First-principles data

* Zn$_5$In$_2$S$_8$ (space group C2): DD-RSH-CAM with spin-orbit coupling theoretical DD-RSH-CAM E$_g$(min. direct) − E$_g$(fundamental) 0.00 eV
* ScZn$_2$Ge (space group P4/mmm): r²SCAN formation energy -0.44 eV/atom
* Mn$_{13}$Ga$_4$Ge$_2$Sb$_2$O$_{28}$ (space group C2/m): r2SCAN+U surface oxygen vacancy formation energy 4.26 eV
* Sr2NiGa (space group Amm2): r²SCAN atomic volume 28.7 Å³/atom
* Zr$_3$Al$_3$C (space group Fd-3m), interstitial hydrogen atom: r²SCAN binding energy E$_b$ of one inserted H atom 0.98 eV, partial atomic volume of a single added H atom -0.4 Å^3, change in total magnetization of the cell upon insertion of one H atom 0.00 Bohr magnetons
* ZrMo2O8 (space group C2/m): r2SCAN+rVV10 magnetic moment 0.00 μ_B/atom
* CoAlO$_3$ (space group P2$_1$/m), (001)-oriented surface, spin-restricted: r2SCAN+U+rVV10 ionization potential (IP) 7.09 eV
* Y$_8$B$_{31}$C (space group Imm2), spin-restricted: r²SCAN crystallographic density D$_x$ 4.38 g/cm^3, cohesive energy per atom 6.45 eV/atom, N(E$_F$) 0.103 per eV per atom
* Cu$_2$MgSiSe$_3$S (space group Pmn2$_1$): HSE theoretical minimum direct band gap 2.43 eV, theoretical E$_g$^SOC 2.41 eV
* n = 3 Ruddlesden-Popper Ca$_4$Ti$_3$O$_{10}$: HSE theoretical E$_g$ 4.06 eV
* Rb$_4$Mg$_3$F$_{10}$ (space group I4/mmm): r²SCAN atomic volume 14.5 Å³/atom
* orthorhombic LaTiO3 (space group Pnma), (101) surface: r2SCAN+rVV10 work function φ 2.77 eV
* Heusler Co$_2$TaGa: r²SCAN atomic volume 12.9 Å³/atom [measured: volume = 12.99 Å³/atom (diffraction)]
* LaMg$_3$Ag$_2$ (space group P6/mmm), (10-10)-oriented surface: r²SCAN (remark: on the LaMg side of (10−10), next to La and Mg) r²SCAN co-adsorption energy of adjacent H$_2$ fragments -1.71 eV
* Hg$_8$Zn$_3$FeTe$_{12}$ (space group P1), (11-1)-oriented surface: r2SCAN+rVV10 (remark: may be polar) surface energy per unit area 0.39 J m⁻²
* TbFeSi$_2$ (space group Cmcm): r²SCAN (remark: 4f levels left out) theoretical E$_g$ 0.00 eV
* V2Mo2O11 (space group R-3m): r2SCAN+rVV10 bulk modulus B 67 GPa
* Ag2SnTe2S (space group Cc): r²SCAN formation energy -0.18 eV/atom
* dry ice (CO$_2$), substitutional phosphorus on the oxygen site: the study of a defect (r2SCAN+rVV10, against HSE06's band edges) energy of formation of the defect with the Fermi energy at the gap centre, in the growth limit that favours it 5.60 eV
* LiMgNbO$_4$ (space group P4$_3$22): r²SCAN crystallographic density D$_x$ 4.00 g/cm^3, energy above the convex hull of competing phases 17 meV per atom, cohesive energy per atom 5.85 eV/atom
* Ca2V2O7 (space group P21/c), (100) surface: r²SCAN H$_2$O adsorption energy at a metal or metalloid cation site -0.83 eV, NH$_3$ adsorption energy at a metal or metalloid cation site -0.91 eV, E$_{ads}$(H$_2$O) − E$_{ads}$(NH$_3$) on a metal or metalloid ion 0.08 eV
* Li$_2$Cd$_2$O$_3$ (space group C2/m), (201)-oriented surface: r²SCAN ionization potential (IP) 4.23 eV
* FeAl$_3$ (space group P4$_2$/mnm), (001)-oriented surface, spin-restricted: r²SCAN (remark: may be polar) surface energy per unit area 2.06 J m⁻²
* ordered chalcopyrite ZnSnP$_2$: r2SCAN+rVV10 elongation ratio of the Wulff shape 1.08, flatness of the equilibrium crystal habit 1, percentage of total facet area from the dominant form in the equilibrium morphology 34 %, weighted surface energy of the Wulff shape 1.00 J m⁻², formation energy ΔE$_f$ for a 5 nm crystallite -0.093 eV/atom, particle sphericity from the Wulff construction 0.97
* Cu$_2$CdSnTe$_2$S$_2$ (space group C2): r2SCAN+rVV10 bulk modulus B 62 GPa
* LaGaTe$_2$ (space group P2$_1$/m): r²SCAN magnetic moment 0.00 μ_B/atom
* YbAu$_3$ (space group Pmmn), (011)-oriented surface: r2SCAN+rVV10 work function φ 4.80 eV
* Y$_3$BiTe$_2$ (space group Immm), temperature: 1200: PET-MAD, by classical dynamics mean linear thermal expansion coefficient from 300 to 1200 K by molecular dynamics with a universal interatomic potential 15.5 ×10⁻⁶ K⁻¹
* CaAu$_3$Ga$_3$ (space group P2$_1$/m), interstitial sulfur atom: r²SCAN change in total magnetization of the cell upon insertion of one S atom 0.00 Bohr magnetons
* Sc$_3$Zr$_2$N$_4$ (space group R-3m): r²SCAN formation energy -1.87 eV/atom
* HfCu (space group P4/nmm), (001)-oriented surface: RPBE E$_{ads}$(O) from RPBE -1.06 eV
* Ti$_2$Ta$_2$In (space group I4/mmm): r²SCAN theoretical E$_g$ 0.00 eV